First-principles data

r2SCAN gives Ti3Si4C7 (R3m) (+0.8% biaxial strain in the (0001) plane) a mean atomic volume of 11.6 A^3/atom. PET-MAD-S 1.6+D3(BJ) (machine-learned potential) predicts that C3H12TlN (R3m) (at 3 GPa) has a mean atomic volume of 8.6 A^3/atom. r2SCAN gives Sc2CoGa2 (Amm2) a mean atomic volume of 17.0 A^3/atom. vdW-DF2 gives L21 NbCo2Al (-1.5% uniaxial strain along [001]) a mean atomic volume of 13.8 A^3/atom. HSE06 predicts that Pd3Cu7 (C2/m) (+2.4% uniaxial strain along [001]) has a mean atomic volume of 13.1 A^3/atom. PBEsol+D3 predicts that Ga2AlP3 (Cm) (at 3 GPa) has a mean atomic volume of 19.7 A^3/atom. r2SCAN gives AgCuAl3 (Imm2) a mean atomic volume of 15.1 A^3/atom. CAM-B3LYP predicts that SrAuP (P63/mmc) has a mean atomic volume of 23.3 A^3/atom. MACE-MPA-0 (machine-learned potential) predicts that HfPtGe (Pnma) has a mean atomic volume of 17.0 A^3/atom. PBEsol predicts that MgScAlTe4 (I-4) has a mean atomic volume of 33.3 A^3/atom. PBEsol gives L21 ZrCo2Ga a mean atomic volume of 13.3 A^3/atom. PBEsol gives Co2B (I4/mcm) (+1% uniaxial strain along [110]) a mean atomic volume of 8.4 A^3/atom. In experiments on unstrained Co2B (I4/mcm), the volume is 8.85 Å³/atom (diffraction). HSE06 predicts that AgCa2AlTe4 (I-42m) has a mean atomic volume of 37.5 A^3/atom. MACE-MPA-0 (machine-learned potential) predicts that ordered Hf0.5Ti2.5Fe2Cu (I4/mmm) has a mean atomic volume of 13.9 A^3/atom. r2SCAN predicts that LaTiAl2O6 (P4/mmm) has a mean atomic volume of 10.1 A^3/atom. r2SCAN+SOC predicts that Sb3AlN2As2 (P3m1) has a mean atomic volume of 23.5 A^3/atom. LDA predicts that cubic Mn3Ga (Fm-3m) has a mean atomic volume of 11.0 A^3/atom. rVV10 gives C24F16N2 (P21/c) a mean atomic volume of 11.7 A^3/atom. SOGGA11 gives Pb5SnZnSe7 (R3m) (at 3 GPa) a mean atomic volume of 25.3 A^3/atom. HSE06 gives AlB2-type BaGa2 a mean atomic volume of 29.3 A^3/atom. PBEsol gives PtPd3Fe4 (I4/mmm) (spins alternating (100) planes) a mean atomic volume of 13.2 A^3/atom. LDA predicts that Rb2K2AuBr2Cl (P2/m) has a mean atomic volume of 34.2 A^3/atom. MACE-MPA-0 (machine-learned potential) gives FeRh2Al3 (P4/mmm) a mean atomic volume of 12.9 A^3/atom. PET-MAD-S 1.6 (machine-learned potential) predicts that Ba2Cd2AsSbF2 (P4mm) has a mean atomic volume of 24.7 A^3/atom. PET-OMat-S (machine-learned potential) predicts that PdNiAu6 (I4/mmm) (+2% biaxial strain in the (001) plane) has a mean atomic volume of 16.8 A^3/atom. r2SCAN gives PbGeTeO6 (P312) a mean atomic volume of 13.7 A^3/atom. PBEsol predicts that Pb4Sn3Te7 (R3m) (-1.2% biaxial strain in the (0001) plane) has a mean atomic volume of 32.1 A^3/atom. LDA predicts that PdCu2Li2 (R-3m) has a mean atomic volume of 11.7 A^3/atom. r2SCAN predicts that VO (P-62m) (remark: doubtful: the run may have ended in a false, metastable or unconverged electronic or spin state) has a mean atomic volume of 9.7 A^3/atom. Measurements on VO (Fm-3m) find a volume of 8.57 Å³/atom (diffraction). PBEsol+D3(BJ) gives Hg3SeTe2 (I-4m2) (at 6 GPa) a mean atomic volume of 28.7 A^3/atom. revTPSS gives Ti3Nb3Pt2 (R32) a mean atomic volume of 16.3 A^3/atom. PBEsol predicts that Ti3NiS6 (R-3) has a mean atomic volume of 16.0 A^3/atom. Measurements on it find a volume of 16.95 Å³/atom (diffraction).